Calculated properties

* tetragonal SrFe₂PAs in I4mm, #107: HISS+SOC theoretical energy gap 0.00 eV
* Tl3NbO4 in Imm2, at 6 GPa: RS-DDH theoretical energy gap 2.85 eV
* hexagonal GaBNAs in P6̄m2, #187, +0.5% biaxial strain in the (0001) plane: GW (G0W0@r2SCAN) theoretical energy gap 0.40 eV
* hexagonal NaBrF₂ in P6₃/mmc, #194, -1% uniaxial strain along [0001]: DFT-HSE06 theoretical energy gap 3.24 eV
* tetragonal Ag₂GaAlSe₄ in I4̄, #82: DD-r2SCANH theoretical energy gap 2.18 eV
* monoclinic AlBr₂ in C2/m, #12: r2SCAN+D3(BJ) (remark: doubtful: it relaxed to a cell whose proportions differ from the given one's by over 8%) theoretical energy gap 3.08 eV
* monoclinic Hg₂SeS in C2/m, #12, on the lattice of Pb2SeS: DFT-r2SCAN theoretical energy gap 0.21 eV
* trigonal GaInAl₂O₆ in P3̄m1, #164, on the lattice of ScInAl2O6: DFT-HSE06 theoretical energy gap 4.07 eV
* orthorhombic RbKNa₂SeS in Imm2, #44: DFT-PBEsol theoretical energy gap 2.15 eV
* tetragonal RbCdAs in P4/nmm, #129: TPSSh theoretical energy gap 0.85 eV
* K2ThBr6 in P-31m: HSE06+D3(BJ) theoretical energy gap 5.53 eV
* hexagonal Nd₂AuZnSi₂ in P6̄m2, #187, at 4 GPa: DFT-PBEsol theoretical energy gap 0.00 eV
* hcp Ag in P6₃/mmc, #194: HSEsol theoretical energy gap 0.00 eV; vs experimental value: Ag (Fm-3m): band gap 0 eV (a metal, no gap)
* orthorhombic Zn₂VN₃ in Cmc2₁, #36, on the lattice of Zn2TaN3: MN12-SX theoretical energy gap 2.47 eV; vs experimental value: Zn2VN3 (alloy, P63mc): band gap 2.15 eV (film, optical transmittance edge)
* rhombohedral LiMgSeI in R3m, #160: DFT (LDA) theoretical energy gap 2.71 eV
* tetragonal NaGaO₂ in I4̄2d, #122: DFT-r2SCAN theoretical energy gap 3.45 eV
* Al6WO12 in R-3, at 6 GPa: mBJ theoretical energy gap 4.14 eV
* monoclinic HfS₃ in P2₁/m, #11, +3% uniaxial strain along [010]: SOGGA11-X theoretical energy gap 3.88 eV; vs experimental value: unstrained HfS3 (monoclinic P2_1/m, P21/m): band gap 2.45 eV (single crystal, UV-VIS absorption)
* wurtzite MgTe, +3% biaxial strain in the (0001) plane, other dimensions held: DFT-r2SCAN theoretical energy gap 2.78 eV; vs experimental value: unstrained MgTe (β, wurtzite, P63mc): band gap 3.49 eV (direct)
* monoclinic N₂S₃O in Cc, #9: HSE06+D3(BJ) theoretical energy gap 3.14 eV
* tetragonal BaMgBiF in P4/nmm, #129: MN15-L theoretical energy gap 0.94 eV; vs experimental value: band gap 0.9 eV (LaOAgS-type (1111) tetragonal, powder, diffuse reflectance)
* monoclinic SnPtS₂SeTe in Cm, #8: HISS theoretical energy gap 0.85 eV
* orthorhombic perovskite SrZrO₃ in Pnma, #62, +2.25% shear strain between [010] and [100]: DFT-r2SCAN theoretical energy gap 4.25 eV
* monoclinic Ca₃AlGa₂Si₂NbO₁₄ in C2, #5, +1% uniaxial strain along [100]: DFT-HSE06 theoretical energy gap 5.43 eV
* TeSe2 in Fdd2: HISS theoretical energy gap 0.66 eV
* monoclinic NbP₂ in C2/m, #12, +1% biaxial strain in the (001) plane: DFT-HSE06 theoretical energy gap 0.00 eV
* rhombohedral CdHgBe₅S₇ in R3m, #160: DFT-HSE06 theoretical energy gap 2.26 eV
* 2H-BaNiO₃, -1.5% biaxial strain in the (10-10) plane: PBEsol+DMFT theoretical energy gap 1.91 eV
* tetragonal CsCuC₂ in P4₂/mmc, #131, +1.5% uniaxial strain along [110]: DFT-PBEsol theoretical energy gap 1.57 eV
* α-quartz SiO2 in P3221: DD-r2SCANH theoretical energy gap 10.52 eV; vs experimental value: band gap 9.0 eV (quartz, approximate)
* orthorhombic InGa₂Sb₃ in Pmm2, #25: AM05 theoretical energy gap 0.00 eV
* trigonal Mo₃S₅Te in P31m, #157: DFT-HSE06 theoretical energy gap 1.14 eV